GGA-PBE gives GaAlO3 (Cm) ((100) plane strained biaxially by +1.5%) (remark: doubtful) a hole conductivity effective mass (directional harmonic mean) of 3.402 m_e.

GGA-PBE predicts that HfO2 (Pca21) has a total energy relative to the CaF₂-type structure of -55.66 meV atom⁻¹.

r²SCAN gives C15 CaIr2 (remark: without LO-TO splitting) a highest optical phonon frequency at Γ of 238 cm^-1.

Experimentally, FeB (Pnma) has an ordered moment of 1.1 μB (for Fe, 4 K, magnetisation). LAK gives FeB (Pnma) a density of states at the Fermi energy of 0.465 states/eV per atom, a near-EF spin polarization of -48.21 % and a highest spin moment of any atom of 2.251 μ_B.

PBE0 gives GeSc2Te4 (I-4m2) a computed band gap of 1.39 eV.

GGA-PBEsol gives Hf2ZrNbO8 (Pmm2) ((001) plane strained biaxially by -2%) an atomic volume of 10.4 Å^3/atom.

GW (G₀W₀@PBEsol) predicts that AlBN2 (P-4m2) (-2.4% biaxial strain in the (001) plane) has a computed Eg^dir of 4.762 eV.

GGA-PBE gives NbSiC2 (P3m1) an E_f of 0.00 eV per atom.